MgSnN2 (magnesium tin nitride) (I41/amd) was studied in HSE, where its calculated band gap equals 2.94 eV. As measured, MgSnN2 (alloy, Fm-3m) has a band gap of 2.3 eV.
Cr2Mn3Al (P4/mmm) was studied in PET-OMat-S (machine-learned potential) (remark: without LO-TO splitting), where its highest zone-center phonon equals 372 cm-1.
Within PET-OMat-S (machine-learned potential), Ru2CuPtO8 (Immm) (-1.5% biaxial strain in (100), no Poisson relaxation) is found to have a lowest optical phonon at the zone centre (negative if imaginary) of 84.72 cm⁻¹.
Within r2SCAN+rVV10, Ti3N2 (R3m) (same cell size and shape as Hf3N2) is found to have a density of states within about 0.2 eV of the Fermi level of 0.745 states/eV per atom.